{"compound": "Tl3AsS3", "space_group": "R3m", "system": "+4.5% shear strain between [0001] and [11-20]", "method": "PBEsol", "remark": "doubtful", "mean clamped-ion dielectric constant": 11.40, "static refractive index n(0) averaged over directions": 3.377}
{"compound": "In3Al2BN6", "space_group": "P31m", "method": "PBE", "remark": "doubtful", "mean clamped-ion dielectric constant": 7.300, "static refractive index n(0) averaged over directions": 2.702}
{"compound": "rock-salt rubidium bromide", "method": "PBE", "mean clamped-ion dielectric constant": 2.459, "static refractive index n(0) averaged over directions": 1.568, "birefringence (n_e − n_o)": 0.000, "measured": "electronic permittivity = 2.33 (NaCl structure, square of refractive index), refractive index = 1.52 (at 10600 nm)"}
{"compound": "cubic gallium nitride", "system": "on the lattice of AlN", "method": "PBEsol", "mean clamped-ion dielectric constant": 5.518, "static refractive index n(0) averaged over directions": 2.349, "birefringence (n_e − n_o)": 0.000, "measured": "unstrained GaN (zinc blende, F-43m): electronic permittivity = 5.35 (single crystal, 300 K); unstrained GaN (zincblende, F-43m): refractive index = 2.5 (at 413 nm)"}
{"compound": "cubic strontium zirconate", "space_group": "Pm-3m", "method": "PBEsol", "mean clamped-ion dielectric constant": 4.642, "static refractive index n(0) averaged over directions": 2.155, "birefringence (n_e − n_o)": 0.000}
{"compound": "NaCl (sodium chloride)", "space_group": "P63/mmc", "system": "started as wurtzite", "method": "PBE+D2", "mean clamped-ion dielectric constant": 2.176, "static refractive index n(0) averaged over directions": 1.475, "birefringence (n_e − n_o)": 0.034, "measured": "NaCl (Fm-3m): electronic permittivity = 2.32 (squared refractive index extrapolated from visible to infinite wavelength), refractive index = 1.55 (average index)"}
{"compound": "Ag3AuCl4", "space_group": "P-43m", "method": "PBE", "remark": "doubtful", "mean clamped-ion dielectric constant": 4.586, "static refractive index n(0) averaged over directions": 2.141}
{"compound": "wurtzite AlSb", "space_group": "P63mc", "system": "-1.5% biaxial strain in the (0001) plane", "method": "PBEsol", "remark": "doubtful", "mean clamped-ion dielectric constant": 11.61, "static refractive index n(0) averaged over directions": 3.408, "measured": "unstrained AlSb (F-43m): refractive index = 3.2 (298 K); unstrained AlSb (cubic, F-43m): electronic permittivity = 10.2"}
{"compound": "PbGeSi2O8", "space_group": "C2/m", "method": "PBEsol", "remark": "doubtful", "mean clamped-ion dielectric constant": 4.651, "static refractive index n(0) averaged over directions": 2.157}
{"compound": "B1 barium sulfide", "method": "LDA", "mean clamped-ion dielectric constant": 5.185, "static refractive index n(0) averaged over directions": 2.277, "birefringence (n_e − n_o)": 0.000, "measured": "electronic permittivity = 4.64 (rock-salt), refractive index = 2.155 (B1, rock salt, at 589 nm)"}
{"compound": "rock-salt lithium bromide", "space_group": "Fm-3m", "method": "PBE+D3", "mean clamped-ion dielectric constant": 3.489, "static refractive index n(0) averaged over directions": 1.868, "birefringence (n_e − n_o)": 0.000, "measured": "electronic permittivity = 3.16 (square of refractive index), refractive index = 1.778 (cubic, single crystal, at 1000 nm, 298 K)"}
{"compound": "InAlO3", "space_group": "P63/mmc", "system": "+1% uniaxial strain along [0001]", "method": "r2SCAN", "mean clamped-ion dielectric constant": 3.645, "static refractive index n(0) averaged over directions": 1.909, "birefringence (n_e − n_o)": -0.061}
{"compound": "CdCl2", "space_group": "Fm-3m", "method": "PBE+D3", "mean clamped-ion dielectric constant": 4.374, "static refractive index n(0) averaged over directions": 2.091, "birefringence (n_e − n_o)": 0.000, "measured": "CdCl2 (R-3m): refractive index = 1.85 (at 589 nm, middle principal value)"}
{"compound": "β-Mg3As2", "space_group": "P-3m1", "system": "+2% biaxial strain in the (10-10) plane", "method": "PBEsol", "remark": "doubtful", "mean clamped-ion dielectric constant": 11.33, "static refractive index n(0) averaged over directions": 3.366}
{"compound": "Al3PAsSb", "space_group": "Cm", "system": "+3% biaxial strain in the (001) plane", "method": "PBEsol", "remark": "doubtful", "mean clamped-ion dielectric constant": 10.51}
{"compound": "2H-gallium phosphide", "system": "+5.4% shear strain between [0001] and [11-20]", "method": "PBEsol", "remark": "doubtful", "mean clamped-ion dielectric constant": 10.47, "static refractive index n(0) averaged over directions": 3.236, "measured": "unstrained GaP (F-43m): refractive index = 3.02; unstrained GaP (zincblende, F-43m): electronic permittivity = 9.03"}